{"formula": "monoclinic Ca2O4Ti", "sg": "P2_1/c, No. 14", "xc": "r2SCAN", "net magnetization [μB per atom]": 0.00}
{"formula": "monoclinic H2MgO6Se2", "sg": "P2_1/c, No. 14", "xc": "a hybrid's calculation of manganese's light (HSE06 ΔSCF on r2SCAN+U's structure, scaled to measurement)", "emission energy E_em of Mn²⁺ [eV]": 1.59}
{"formula": "rhombohedral Al3NaO9Ti2(0001) surface", "sg": "R-3, No. 148", "xc": "r2SCAN", "ionization potential (IP) [eV]": 3.87}
{"formula": "hexagonal AcBrS", "sg": "P6_3mc, No. 186", "xc": "r2SCAN", "V/N [Å3/atom]": 34.3}
{"formula": "monoclinic Be4N12P6S", "sg": "Cm, No. 8", "xc": "r2SCAN", "incompressibility [GPa]": 151}
{"formula": "orthorhombic BaGa2Y(001) surface", "sg": "Pmmn, No. 59", "xc": "PBE", "surface energy per unit area [J/m²]": 0.17}
{"formula": "tetragonal La5Ni6Si6(001) surface", "sg": "I4/mmm, No. 139", "case": "ISPIN = 1", "xc": "r2SCAN+rVV10", "surface energy per unit area [J/m²]": 0.58}
{"formula": "Pt/Co/Ru(0001) surface (T = 150 °C)", "xc": "RPBE harmonic vibrations", "metal–adsorbate stretching frequency of CO adsorbed atop [cm^-1]": 410}
{"formula": "WC-type TeZr", "observed": "volume 23.63 Å³/atom (diffraction)", "xc": "PBE", "V/N [Å3/atom]": 24.2}
{"formula": "cubic BaO3Sn", "xc": "r2SCAN+rVV10", "net magnetization [μB per atom]": 0.00}
{"formula": "H/Si5/H under 0.5% tensile strain at an electron concentration of 1.7×10¹³ cm⁻²", "xc": "r2SCAN", "Stark-induced change in the band gap [meV]": -58}
{"formula": "RhTeI", "sg": "P-3m1", "xc": "vdW-DF-cx", "V/N [Å3/atom]": 26.1}
{"formula": "tetragonal InO4Sb", "sg": "P-42_1m, No. 113", "xc": "HSE06", "theoretical bandgap energy [eV]": 2.63}
{"formula": "Ba2MgSi2", "sg": "Cmcm", "xc": "r2SCAN", "net magnetization [μB per atom]": 0.00}
{"formula": "tetragonal AuNbPt", "sg": "P4mm, No. 99", "xc": "r2SCAN", "ρ [g cm⁻³]": 16.13, "decomposition energy ΔE_d (compound minus competing phases) [meV atom⁻¹]": 41, "E_coh per atom [eV atom⁻¹]": 5.61, "DOS at the Fermi level [per eV per atom]": 0.55}
{"formula": "hexagonal Ni2Sc4Y3", "sg": "P-62m, No. 189", "xc": "r2SCAN", "formation energy per atom [eV atom⁻¹]": -0.06}